Calculated properties

Task: estimate the mBEEF result for tellurium(VI) oxide (TeO<sub>3</sub>) [P6<sub>3</sub>22].
Answer: theoretical largest gap near E<sub>F</sub> 0.728 eV and theoretical E<sub>gap</sub> (HOMO-LUMO) 0.728 eV
Experimentally, TeO3 (VF3-type rhombohedral (phase I, beta-TeO3), R-3c) has a band gap of 3.25 eV (powder).

Q: What does vdW-DF-C09 give for the (101) surface of RhNb<sub>2</sub> [I4/mcm] (4.0 Å thick layer)?
A: The density of electronic states g(E) within roughly 0.2 eV on either side of the Fermi level is 1.211 states/eV per atom.

Task: estimate the HSE06 result for a (110) surface slab of Al<sub>2</sub>CuAg<sub>3</sub> (approximately 9 Å thick, indexed in the unit cell of the ordered structure).
Answer: work function Φ 4.4 eV

Task: estimate the HSE06 result for the (10-10) surface of KFrI<sub>2</sub> [R-3m] (9.0 Å thick layer).
Answer: theoretical band gap 3.5 eV